Simulation summary

formula & symmetry & system & theory & result & measured \\
\hline
Fe$_{7}$W & Im$\bar{3}$m & - & EAM (force field) & lowest optical phonon frequency at Γ (imaginary shown as negative) 119.4 cm^-1 & - \\
CoAgZn$_{2}$ & P4/mmm & - & PBE & lowest optical phonon frequency at Γ (imaginary shown as negative) 90.63 cm^-1 & - \\
CdZnF4 & Cmmm & at 12 GPa & PET-MAD-S 1.6+D3(BJ) (machine-learned potential) & lowest optical phonon frequency at Γ (imaginary shown as negative) -113.2 cm^-1 & - \\
In$_{3}$PAsSb & P3m1 & - & PBEsol & lowest optical phonon frequency at Γ (imaginary shown as negative) 29.29 cm^-1 & - \\
Sn$_{2}$SiGeO$_{8}$ & Cmmm & - & PBEsol & lowest optical phonon frequency at Γ (imaginary shown as negative) 119.6 cm^-1 & - \\
TiN & - & (001) biaxial strain, ε = -4.5% & PET-OMAD-S (machine-learned potential) & lowest optical phonon frequency at Γ (imaginary shown as negative) 462.6 cm^-1 & - \\
ordered W$_{0.5}$Mo$_{0.5}$Te$_{2}$ & Cm & - & PBE+D3(BJ) & lowest optical phonon frequency at Γ (imaginary shown as negative) 72.47 cm^-1 & - \\
SnS$_{2}$ & I$\bar{4}$2d & (001) biaxial strain, ε = -1.2% & PBE & lowest optical phonon frequency at Γ (imaginary shown as negative) 64.82 cm^-1; mean high-frequency relative permittivity 5.284 & unstrained SnS2 (P-3m1): electronic permittivity = 7.6 (in the basal plane) \\
Sc$_{2}$SeTe$_{2}$ & R$\bar{3}$m & - & LDA & lowest optical phonon frequency at Γ (imaginary shown as negative) 61.25 cm^-1 & - \\
ZrPtPd$_{2}$Ge$_{2}$ & P2/m & - & PET-OMAD-S (machine-learned potential) & lowest optical phonon frequency at Γ (imaginary shown as negative) 20.70 cm^-1 & - \\
ScIn2GaO6 & P-6m2 & - & MACE-MPA-0 (machine-learned potential) & lowest optical phonon frequency at Γ (imaginary shown as negative) 75.21 cm^-1 & - \\
ZrRuN$_{2}$ & R$\bar{3}$m & - & PET-OMAD-S+D3(BJ) (machine-learned potential) & lowest optical phonon frequency at Γ (imaginary shown as negative) 154.8 cm^-1 & - \\